- rhombohedral N2SrZr (space group R-3m): LDA volume 14.0 Å³ per atom
- trigonal Al3Ga2InSb6 (space group P31m): PET-MAD-S 1.6 (machine-learned potential) energy of formation -0.23 eV per atom
- rhombohedral InO3V (space group R3c): CHGNet 0.3.0 (machine-learned potential) volume 11.9 Å³ per atom
- cubic CIn (space group Fm-3m): PBEsol bulk modulus 144 GPa
- rock-salt TiB (space group Fm-3m): MACE-MPA-0 (machine-learned potential) volume 11.4 Å³ per atom [experiment: TiB (Pnma): volume = 10.67 Å³/atom (diffraction)]
- tetragonal AlC2MgNi6 (space group P4/mmm), at 5 GPa: PBE volume 10.7 Å³ per atom
- ReO3-type MoO3 (space group Pm-3m): PBEsol volume 13.6 Å³ per atom [experiment: MoO3 (Pnma): volume = 12.69 Å³/atom (diffraction)]
- triclinic PtSSe (space group P-1), P-1 order with 54% unlike pairs: LDA (VWN) density of states within about 0.4 eV of the Fermi level 0.209 states/eV per atom